First-principles data

Calculations on a sheet of Ga2S2Te in R-3m (1 layer) with HSE06+D3(BJ) yield a work function of 5.39 eV.

Calculations on a (101) surface slab of AgTiZr (about 10 Å thick, with Li for the outermost Ag) with r2SCAN meta-GGA (remark: doubtful) yield a work function of 3.32 eV.

With r2SCAN meta-GGA, we obtain for a (001) film of YMnGe (about 14 Å thick (on the ordered crystal's own axes), with Mg for the outermost Y) (remark: doubtful) a work function of 3.56 eV.

With optPBE-vdW, we obtain for the tetragonal CuGd2O4 (100) surface in I4/mmm, tetragonal (7.7 Å film) a work function of 4.95 eV.

Calculations on the cubic PtSrGe (001) surface in P213, cubic (6.6 Å film) with DFT (PBEsol) yield a work function of 3.44 eV.

Calculations on the orthorhombic InZn3 (110) surface in Cmcm, orthorhombic (9.7 Å film) with HSE06 hybrid DFT (remark: doubtful) yield a work function of 3.92 eV.

With r2SCAN meta-GGA, we obtain for antimony-site germanium (Ge_Sb) in a sheet of ScSbSe3 (1 in 4) (remark: doubtful) a work function of 5.89 eV.

With DFT (PBEsol), we obtain for the trigonal TaWVC3 (11-20) surface in P3m1, trigonal (7.6 Å film) a work function of 4.43 eV.

Calculations on the tetragonal CoYSb2 (100) surface in P4/nmm, tetragonal (8.5 Å film) with DFT-LDA yield a work function of 4.20 eV.

With optB86b-vdW, we obtain for sulfur-site chlorine (Cl_S) (site 2 of 5) in a sheet of Sn4ZrS10 (1 in 20) (remark: doubtful) a work function of 5.63 eV.

With r2SCAN meta-GGA, we obtain for a (110) surface slab of ZnAgAu2 (about 10 Å thick, with Cd for the outermost Ag) a work function of 4.44 eV.

With r2SCAN+D3(BJ), we obtain for the orthorhombic AlInBSb3 (010) surface in Imm2, orthorhombic (8.3 Å film) a work function of 4.37 eV.

With r2SCAN+D3(BJ), we obtain for a sheet of VSnS2Se2 in Pm (1 layer) (remark: doubtful) a work function of 5.96 eV.

Calculations on the (101) surface of Ti2MoGa2 in P4/mbm (12.1 Å film) with DFT (PBEsol) yield a work function of 4.01 eV.

Experiment gives SrIrO3 (orthorhombic perovskite, Pnma) a work function of 5.3 eV (film, XPS secondary electron cut-off). With DFT-LDA, we obtain for the (100) surface of perovskite SrIrO3 in Pnma (11.2 Å film) (remark: doubtful: the cells may differ in a second way, such as a distortion that only some of them made, so their differences needn't come from the stated change) a work function of 5.25 eV.

With r2SCAN+rVV10, we obtain for the hexagonal AlCrTiC (11-20) surface in P-6m2, hexagonal (5.8 Å film) a work function of 3.58 eV.